compound; space group; case; theory; computed band gap [eV]; measured
NbRb3O8; #121; -; GW (G₀W₀@HSE06); 6.27; -
FeSnH; #51; -; r²SCAN; 0.00; -
Sr3Ga3Ge2TaO14; #150; +1% equibiaxial strain in (0001); WC; 3.49; -
scandium niobate (ScNbO4); #65; -0.8% [100] uniaxial strain; HSE; 3.69; ScNbO4 (P2/c): optical gap 4.8 eV (from a fit with excitons, not a Tauc plot, at room temperature, by diffuse reflectance, on a powder)
Y2Pt5P2; P4/mmm; on the lattice of Y2Rh5P2; HSE; 0.00; -
Gd2CN2O2; #164; -; GGA-PBEsol; 2.83; -
BaLi2GeSSe3; P1; -; GW (G₀W₀@r2SCAN); 3.15; -
PtCeSi; #109; pressure: 1.5 GPa; HSE; 0.00; PtCeSi (I41md) at ambient pressure: band gap 0 eV (a metal, no gap)
HgCd3Se4; #221; -; MS-PBEl; 0.00; -
ScNi2Zn; P4/mmm; on the lattice of TiNi2Zn; HSE; 0.00; -
RaLi2GeSe4; #121; -; SOGGA; 1.28; -
Sn2Ru; #140; -2.4% [100] uniaxial strain; DFT-LDA; 0.00; -